First-principles data

Compound  Space group  System  Functional  Remark  Result  experimental value
BiFe2O6Sc  R3  opposite spins on successive (0001) layers  HISS  -  net spin moment 0.0 μB/atom  -
C2HfN2Ti3  Pmmm  -  DFT (PBEsol)  -  volume per atom 10 Å3/atom  -
CrKO8S2  P-3  -  OFR2  -  formation enthalpy -1.7 eV/atom  CrKO8S2 (trigonal): formation enthalpy = -2352 kJ/mol
STe3WZr  P3m1  -  rVV10  -  shear modulus (VRH average) 19.86 GPa; modulus of elasticity (Hill average) 50.18 GPa; stiffness matrix element C11 81.80 GPa; stiffness matrix element C12 25.40 GPa; stiffness matrix element C13 18.24 GPa; stiffness matrix element C33 45.53 GPa  -
Au2CuBi  P4/mmm  -  MS0  -  computed band gap 0.0 eV  -
Mo5N3W  P3m1  +3% equibiaxial strain in (0001)  HSE06 hybrid DFT  -  computed band gap 0.0 eV  -
C6H18B3Cl6N3Ge3  R3c  -  SevenNet-0+D3(BJ) (machine-learned potential)  -  formation enthalpy -0.6 eV/atom  -
GdSn3  P4/mmm  -  MS0  -  density of states within about 0.4 eV of the Fermi energy 0.502 states/eV per atom; maximum local spin moment 6.921 μB  -
Ge5S3Te2  Immm  -  PET-MAD-S 1.6 (machine-learned potential)  -  formation enthalpy -0.1 eV/atom  -
Al2Mn  P4/mmm  -  HSE06 hybrid DFT  -  density of states within about 0.4 eV of the Fermi energy 0.314 states/eV per atom; spin polarization near the Fermi level -21.79 %; maximum local spin moment 3.104 μB  -
zircon-type O4VY  -  -  r2SCAN meta-GGA  -  bulk modulus K 141 GPa  bulk modulus = 130 GPa (powder, high-pressure X-ray diffraction in nitrogen)
Cu9GeIn2  P4/mmm  ε_biax = +2% in the (110) plane, all other strains zero  HISS+SOC  -  computed band gap 0.0 eV  -
RePt2SSe5  P3m1  -  BEEF-vdW  doubtful: it relaxed to a cell whose proportions differ from the given one's by over 8%  density of states within about 0.2 eV of the Fermi energy 0.360 states/eV per atom; spin polarization near the Fermi level 67.98 %; maximum local spin moment 0.919 μB  -
C6F8O4  P-1  -  DFT-LDA  doubtful  CBM effective mass 5.09 m0  -
FePd4Sc5  P4/mmm  -  r2SCAN+SOC  -  density of states within about 0.2 eV of the Fermi energy 0.477 states/eV per atom  -
Al4Co2Ni3  Pmmm  -  r2SCAN meta-GGA  -  net spin moment 0.5 μB/atom  -
CuSe4V2  C2/m  -  r2SCAN+rVV10  -  density of states within about 0.2 eV of the Fermi energy 0.659 states/eV per atom  -
wurtzite CdSe  P63mc  +1.2% uniaxial strain along [1-100]  HSE06 hybrid DFT  -  CBM effective mass 0.11 m0  unstrained CdSe (P63mc): electron mass = 0.13 m_e (at Γ)
InGa6As6Sb  R3m  at 8 GPa  HSE06 hybrid DFT  -  computed E_g^dir 0.897 eV  -
B1 AsIn  -  external pressure of 2 GPa  DFT (PBEsol)  -  volume per atom 22 Å3/atom  AsIn (F-43m) at ambient pressure: volume = 27.79 Å³/atom (diffraction)
ZnFe2Se4  C2/m  -  DFT (PBEsol)  -  mean bond length between the Zn site and its 6 nearest neighbours 2.601 Å  -
Cl3Ge  R-3  external pressure of 1 GPa  HSE06+D3  -  computed band gap 4.9 eV  -
AsCaNPb2  P4/mmm  -  HSE06 hybrid DFT  -  computed band gap 0.0 eV  -
CdMg7Si4  P-43m  -  r2SCAN meta-GGA  -  cell parameter a 6.330 Å; ρ 2.585 g cm⁻³; mean distance to the closest neighbouring atom 2.733 Å; minimum first-shell coordination distance d_min of Si 2.716 Å; first-shell Si bond distance (max.) 2.767 Å  -
Ti3C2Si  P63/mmc  -  r2SCAN meta-GGA  -  volume per atom 12 Å3/atom  volume = 12.06 Å³/atom (diffraction)
AlCa2Cu3Ga4  P-4m2  -  r2SCAN meta-GGA  -  volume per atom 18 Å3/atom  -
C8H6Cl4  P-1  -  r2SCAN+D4  doubtful  CBM effective mass 2.60 m0  -
GeHf5N8  F-43m  -  PET-OMAD-S (machine-learned potential)  -  bulk modulus K 219 GPa  -
N4RuTi2Zr  P-6m2  -  r2SCAN meta-GGA  -  volume per atom 10 Å3/atom  -
Al2C2NbZr3  P3m1  +2% equibiaxial strain in (0001)  MN12-SX  -  computed band gap 0.0 eV  -
Ge7Si2C  R3m  -  HSE06 hybrid DFT  doubtful: it includes the strain energy of another functional's geometry  formation enthalpy 0.3 eV/atom  -
As2Mg6Mn  P-62m  -1.5% axial strain in the [0001] direction  DFT (PBEsol)  -  ⟨ε_⊥⟩ 0.453 %  -